r2SCANh run on uranium vanadium fluoride UVF6 in Fm-3m, #225 finished: calculated band gap E_g = 1.47 eV
r2SCAN+U+rVV10 run on nickel manganese chloride NiMn2Cl6 in P-1, #2 finished: volume = 21.1 Å^3/atom
r2SCAN run on Li2O5Si2 in Ccc2, #37 finished: mass density = 2.46 g/cc, ΔE vs. competing phases = -2 meV/atom, cohesive energy of the solid = 5.80 eV atom⁻¹; vs experiment: density 2.454 g/cm³ (orthorhombic)
r2SCAN run on LaReOs3As12 in R-3 finished: volume = 18.8 Å^3/atom
r2SCAN run on intermetallic Zr3Co5CuSn3 in P3m1, #156 finished: highest magnetic moment on any atom = 1.40 μ_B, μ_0M = 0.00 T, unsigned degree of spin polarisation at E_F = 0.0 %, min(E_non-FM) − E_FM = -21 meV per magnetic atom
PBE+U run on barium nickel oxide Ba2NiO3 in Cmcm, #63 finished: highest magnetic moment on any atom = 1.56 μ_B, μ_0M = 0.00 T, min(E_non-FM) − E_FM = -90 meV per magnetic atom
HSE06 run on BrCl2CsHg in P4/mmm, #123 finished: calculated band gap E_g = 0.00 eV
PBE0 run on LiTl2InF6 in Fm-3m finished: volume = 15.3 Å^3/atom
r2SCAN run on Mg3Ti6C2N7 in I41/a finished: net spin moment = 0.00 μB/atom
r2SCAN+rVV10 run on NiAs-type CrS finished: volume = 15.7 Å^3/atom; vs experiment: volume 14.81 Å³/atom (diffraction)
DD-RSH-CAM run on potassium lithium titanium sulfide K2Li2TiS4 in P42/mcm, #132 finished: calculated bandgap difference (lowest direct − fundamental, DD-RSH-CAM) = 0.00 eV
PBE run on TbCoGa in Pnma (remark: 4f levels left out) finished: calculated band gap E_g = 0.00 eV
r2SCAN run on sodium rhenium oxide NaRe2O7 in I4/mmm, #139 finished: volume = 11.9 Å^3/atom
r2SCAN+rVV10 run on MgTiSb2O6 in R3 finished: volume = 15.0 Å^3/atom
r2SCAN run on strontium tin phosphide Sr5Sn2P6 in Pbam, #55 finished: mass density = 4.05 g/cc, ΔE vs. competing phases = 0 meV/atom, cohesive energy of the solid = 3.79 eV atom⁻¹
r2SCAN+D4 run on SbCl3F6 in P-1 finished: volume = 18.1 Å^3/atom; vs experiment: SbCl3F6 (Cmce): volume 18.11 Å³/atom (130 K, diffraction)